First-principles data

Crystal & Space group & Method & Atomic volume [A^3/atom] & measured \\
\hline
Si2ON2 & Cmc21 & r2SCAN+rVV10 & 12 & volume = 11.82 Å³/atom (diffraction) \\
Ni$_5$SnSe$_2$ & No. 139 & DFT-PBEsol & 15 & - \\
Rb$_2$PdF$_6$ & No. 186 & r2SCAN+rVV10 & 16 & Rb2PdF6 (Fm-3m): volume = 17.48 Å³/atom (diffraction) \\
Ba$_8$Zr$_3$Sb$_4$O$_{24}$ & No. 139 & hybrid DFT (HSE06) & 15 & - \\
GaSeCl & Pnnm & HSE06+D3 & 25 & - \\
CuCd$_2$AlTe$_4$ & No. 121 & HSE06+D3 & 30 & - \\
Sr2Cu(OH)6 & P21/c & r2SCAN+U & 9 & volume = 9.61 Å³/atom (296 K, diffraction) \\
MgGeAs$_2$ & No. 122 & DFT (r2SCAN) & 25 & - \\
Sr5NbN5 & Pbcm & DFT (r2SCAN) & 19 & volume = 19.22 Å³/atom (diffraction) \\
LaHfPd6 & Fm-3m & DFT (r2SCAN) & 17 & - \\
Rh3Te8 & R-3 & r2SCAN+rVV10 & 25 & - \\
IrGeAs & Pmn21 & DFT (r2SCAN) & 17 & - \\
CuAl$_2$Se$_4$ & No. 121 & r2SCAN+rVV10 & 23 & - \\
SrAg4Cd & P-6m2 & DFT (r2SCAN) & 22 & - \\
BaLu2O4 & Pnma & DFT (r2SCAN) & 15 & - \\
Mg$_3$NiO$_4$ & No. 221 & DFT (r2SCAN) & 9 & - \\